DFT results

Crystal & Space group & Case & Method & Result & observed \\
\hline
TiAl2 & Cmmm & - & PBEsol & cell length a 3.902 Å; unit-cell edge length b 12.05 Å; lattice constant c 3.971 Å; D_calc 3.621 g/cc; average nearest-neighbour interatomic distance 2.711 Å; minimum interatomic distance 2.697 Å & a = 3.959, b = 12.094 Å (diffraction, on the paper's own axes); TiAl2 (I41/amd): density = 3.512 g/cm³ (X-ray density) \\
Ti4CN3 & Pmmm, orthorhombic & Cl-on-N substitution (site 2 of 2), 16.7% Cl-doped & LDA & cell length a 3.033 Å; unit-cell edge length b 4.292 Å; lattice constant c 6.117 Å; doped-site bond distance d_avg, averaged over the 6 nearest neighbours 2.366 Å; change in average atomic volume 7.632 % & - \\
NaBeSb & P63/mmc & Al substituting for Be, under -1.6% of biaxial strain in the (0001) plane, 1 in 8 & PBEsol & cell length a 4.074 Å; lattice constant c 9.368 Å; doped-site bond distance d_avg, averaged over the 3 nearest neighbours 2.504 Å; change in average atomic volume 1.554 % & - \\
rock-salt HfC & Fm-3m & B substituting for C, 1 in 16 & LDA & cell length a 4.586 Å; doped-site bond distance d_avg, averaged over the 6 nearest neighbours 2.328 Å; change in average atomic volume 0.593 % & - \\